At the PET-OMat-S (machine-learned potential) level, α-Si3N4 [P31c] shows an atomic volume of 10.7 A^3/atom. When it is measured, the volume is 10.49 Å³/atom (diffraction).

According to PET-OMat-S (machine-learned potential), BaSr2Ti3O9 [P4/mmm, no. 123] ((001) plane strained biaxially by -0.8%) has an atomic volume of 12.4 A^3/atom.

At the DFT-PBEsol level, tricadmium silicate [P4/nmm, no. 129] ((001) plane strained biaxially by +1%) shows an atomic volume of 13.0 A^3/atom.

At the DFT-PBEsol level, Al3InN4 [I4/mmm, no. 139] shows an atomic volume of 9.5 A^3/atom.

According to GFN1-xTB (tight binding), Si7C [Amm2, no. 38] ((001) plane strained biaxially by -2.4%) has an atomic volume of 18.6 A^3/atom.

According to PET-MAD-S 1.6 (machine-learned potential), SnGe3 [R3m, no. 160] (under uniaxial strain of -1% in the [0001] direction) has an atomic volume of 26.0 A^3/atom.

According to DFT-PBE, Si6C5Ge [Cm, no. 8] ((001) plane strained biaxially by -0.5%) has an atomic volume of 11.8 A^3/atom.

At the DFT-PBE level, YAgSb2 [P4/nmm, no. 129] shows an atomic volume of 25.0 A^3/atom.